Formula & Space group & Case & Functional & Remark & Result & measured \\
\hline
Ga2Al6As5Sb3 & Cm & neutral Sb-on-As antisite (site 4 of 5), 48-atom cell, from the pure elements & DFT-r2SCAN & - & defect formation energy 0.67 eV & - \\
Sc$_4$CoRu$_3$C$_8$ & I$\bar{4}$2m, #121 & - & DFT-HSE06 & - & cell volume per atom 11.1 Å^3/atom & - \\
copper(I) tetraiodomercurate(II) (Cu$_2$HgI$_4$) & P$\bar{4}$2m, #111 & - & DFT-HSE06 & doubtful & calculated largest energy gap near the Fermi level 1.414 eV & Cu2HgI4 (I-42m): band gap = 1.96 eV (film, optical measurement) \\
La2Ag3CuSn4 & P-4m2 & neutral Sn vacancy (site 3 of 3), 30-atom cell & DFT-PBEsol & - & average outward displacement of the defect's nearest neighbors -0.570 Å; maximum atomic displacement in the host lattice 0.998 Å & - \\
Nb$_2$Mo$_6$CN$_7$ & P3m1, #156 & phosphorus dopant on a nitrogen site (site 6 of 7), P doping level: 3.57% & DFT-PBEsol & doubtful: the cells may differ in a second way, such as a distortion that only some of them made, so their differences needn't come from the stated change & DOS near E$_F$ (about ±0.4 eV) 0.324 states/eV per atom & - \\
BaMnRuP$_2$ & I$\bar{4}$m2, #119 & (1 0 0) surface, 3.9 Å thick & WC & - & DOS near E$_F$ (about ±0.2 eV) 0.746 states/eV per atom; degree of spin polarisation around E$_F$ -15.65 %; maximum site-projected spin moment 3.306 μ_B & - \\
Cu$_2$Ga$_2$STe$_3$ & C2, #5 & - & DFT-PBEsol & - & calculated largest energy gap near the Fermi level 0.403 eV; calculated energy separation between the highest filled and lowest empty states 0.403 eV & - \\
SrNi$_2$Al$_9$ & P6/mmm, #191 & neutral vacancy on the nickel sublattice, periodic cell with 24 atoms & DFT-PBEsol & - & DOS near E$_F$ (about ±0.4 eV) 0.340 states/eV per atom & - \\
Co$_2$Pt$_2$Ni$_3$ & C2/m, #12 & - & PET-OMat-S (machine-learned potential) & - & heat of formation -0.07 eV atom⁻¹ & - \\
ScRhGe & Pnma, #62 & - & DFT-PBEsol & - & DOS near E$_F$ (about ±0.4 eV) 0.480 states/eV per atom & - \\
Nb8B3C & C2/m & - & DFT-r2SCAN & - & cell volume per atom 14.7 Å^3/atom & - \\
NbV$_2$Ga$_2$ & - & slab cut parallel to the (001) plane, ~10 Å slab cut parallel to {110} of the tetragonal parent structure, with Ta occupying the outermost V sites & DFT-r2SCAN & - & work function 3.64 eV & - \\
Sr$_2$Ag$_4$ZnAl$_3$ & P$\bar{4}$m2, #115 & germanium dopant on an aluminum site (4-fold site), sublattice concentration 1/12 & DFT-r2SCAN & - & substitution energy -0.19 eV & - \\
Sc2Rh5B2Si & P4/mbm & Ge substituting for Si, 1 in 4 & AM05 & doubtful: it includes the strain energy of another functional's geometry & substitution energy 0.68 eV & - \\
MgCuVO$_4$ & Cmcm, #63 & hafnium dopant on a vanadium site, sublattice concentration 1/4 & DFT-HSE06 & - & calculated largest energy gap near the Fermi level 1.460 eV; calculated energy separation between the highest filled and lowest empty states 0.000 eV; cell spin magnetic moment 1 μ_B; maximum site-projected spin moment 0.399 μ_B & - \\
CsRb2Ag3Bi2 & R-3m & Hg substituting for Ag, 1 in 12 & DFT-r2SCAN & doubtful: the k-mesh, or the interpolation on it, may be too coarse & mean dopant–neighbour distance over the 2 closest atoms 3.203 Å; volume change per atom 0.411 % & - \\
Cd$_2$ZnSe$_3$ & Imm2, #44 & (0 1 0) surface, 12.6 Å thick & DFT-HSE06 & - & calculated bandgap 2.12 eV & bulk Cd2ZnSe3 (alloy, P63mc): band gap = 1.99 eV (295 K, photoluminescence) \\
Ni$_7$In$_3$ & C2/m, #12 & (1 0 0) surface, 13.0 Å thick & DFT-HSE06 & - & DOS near E$_F$ (about ±0.2 eV) 0.504 states/eV per atom & - \\
Ta$_2$Co & I4/mcm, #140 & hafnium dopant on a tantalum site, sublattice concentration 1/16 & DFT-r2SCAN & - & lattice parameter along the a axis 6.090 Å; lattice parameter c 4.987 Å; mean dopant–neighbour distance over the 15 closest atoms 2.994 Å; volume change per atom 0.785 % & - \\
NbPtGe & Pnma, #62 & - & DFT (LDA) & - & heat of formation -0.59 eV atom⁻¹ & - \\
Fe2CoB2 & P4/mbm & - & PET-OMat-S (machine-learned potential) & - & shear modulus (VRH average) 119.6 GPa; Young's modulus E in the Hill approximation 306.5 GPa; single-crystal elastic constant C11 369.1 GPa; single-crystal elastic constant C12 129.5 GPa; single-crystal elastic constant C13 202.4 GPa; single-crystal elastic constant C33 298.3 GPa & - \\
Sr6AgIn & C2/m & - & r²SCAN+D3(BJ) & - & DOS near E$_F$ (about ±0.4 eV) 0.914 states/eV per atom & - \\
Pb$_7$F$_{12}$Cl$_2$ & P$\bar{6}$, #174 & neutral vacancy on the fluorine sublattice (1-fold site), vs. pure elements, 42 atoms/cell & DFT-PBEsol & - & defect formation energy 4.92 eV & - \\
tin selenide (SnSe) & I4/m, #87 & (1 1 0) surface, 12.1 Å thick & DFT-HSE06 & - & E$_{surf}$ 0.06 J/m² & - \\
Cd3Hg2ZnS6 & P3m1 & neutral Hg vacancy (site 2 of 2), 48-atom cell & r²SCAN-L & - & calculated largest energy gap near the Fermi level 0.861 eV; calculated energy separation between the highest filled and lowest empty states 0.000 eV & - \\
Cu$_2$Ni$_3$Ge$_2$ & R$\bar{3}$m, #166 & - & MACE-MPA-0 (machine-learned potential) & - & heat of formation -0.17 eV atom⁻¹ & - \\
BaCu$_2$InSe$_4$ & I$\bar{4}$2m, #121 & - & DFT-PBEsol & - & heat of formation -0.69 eV atom⁻¹ & - \\
LiRaFeF$_6$ & P312, #149 & neutral interstitial radium, periodic cell with 27 atoms & DFT-r2SCAN & - & cell spin magnetic moment 13 μ_B; maximum site-projected spin moment 3.780 μ_B & - \\
Ca$_2$CdBi$_2$ & Cmc2$_1$, #36 & (1 0 0) surface, 4.7 Å thick & DFT (LDA) & - & E$_{vac}$ − E$_{CBM}$ 4.03 eV & - \\
GeSiC & Cm & - & DFT-HSE06 & doubtful: it includes the strain energy of another functional's geometry & heat of formation 0.40 eV atom⁻¹ & - \\
TaNb$_2$WP$_4$ & Pmm2, #25 & neutral tantalum-on-niobium antisite (site 1 of 2), vs. pure elements, 32 atoms/cell & PET-MAD-S 1.6 (machine-learned potential) & - & defect formation energy 0.20 eV & - \\
rock-salt cadmium sulfide & Fm$\bar{3}$m, #225 & vanadium dopant on a cadmium site, V doping level: 12.5% & DFT-PBEsol & - & cell spin magnetic moment 2.906 μ_B; maximum site-projected spin moment 2.428 μ_B & - \\